Computed values

* Sb<sub>2</sub>S<sub>3</sub> (#12), (001)-plane biaxial strain: -3%: MACE-MPA-0+D3(BJ) (machine-learned potential) volume 23.6 Å³/atom; vs observed: unstrained Sb2S3 (Pnma): volume 24.22 Å³/atom (128 K, diffraction)
* HfAl<sub>2</sub>PbO<sub>6</sub> (#44), (010)-plane biaxial strain: -3%: DFT-PBE longest distance from O to its first shell of neighbours 2.168 Å, strain normal to the (010) plane 3.515 %
* Co<sub>2</sub>LiNaO<sub>4</sub> (#25), under uniaxial strain of -2.4% in the [001] direction, other dimensions fixed: DFT-PBE (remark: doubtful) density of states within about 0.2 eV of the Fermi level 0.403 states/eV per atom
* MgGeO<sub>2</sub> (#99), at a pressure of 6 GPa: DFT-PBE calculated band gap 1.41 eV
* Zn<sub>6</sub>S<sub>5</sub>Se (#115): HSE06@PBE calculated smallest direct gap 3.093 eV
* Pb2ZrTiO6 (P4/mmm): DFT-HSE06 calculated smallest direct gap 3.579 eV
* ordered FeSn<sub>0.25</sub>Si<sub>0.75</sub> (#146): PET-OMat-S (machine-learned potential) volume 12.4 Å³/atom
* Hf8C5 (R-3m): SevenNet-0 (machine-learned potential) volume 15.3 Å³/atom